- BaPbSn2O6 [Amm2]: GGA-PBE volume per atom 15 Å^3/atom
- tetragonal RbYCr2O6 [No. 123], -2.4% uniaxial strain along [100]: HSEsol magnetic moment 0.4 μB/atom
- orthorhombic ordered In0.2Ga0.8P [No. 44]: TASK hole conductivity effective mass (directional harmonic mean) 0.243 m_0
- rhombohedral perovskite lanthanum aluminum oxide: GGA-PBEsol (remark: without LO-TO splitting) highest phonon wavenumber at q = 0 (without LO–TO splitting) 755 cm^-1
- zinc blende gallium(III) phosphide, +1% uniaxial strain along [110]: GFN1-xTB (tight binding) (remark: without LO-TO splitting) highest phonon wavenumber at q = 0 (without LO–TO splitting) 301 cm^-1; vs measured: unstrained GaP (zinc blende, F-43m): highest zone-centre phonon = 367 cm⁻¹ (Raman spectroscopy)
- hexagonal ZrCo6Ge6 [No. 191]: PET-OMAD-S (machine-learned potential) volume per atom 13 Å^3/atom; vs measured: volume = 13.32 Å³/atom (diffraction)
- FeCo2Ni [Cmmm], -1% biaxial strain in the (001) plane: EAM (force field) volume per atom 11 Å^3/atom
- trigonal TiSiC2 [No. 156]: GGA-PBEsol (remark: doubtful) average electron effective mass 0.82 m_0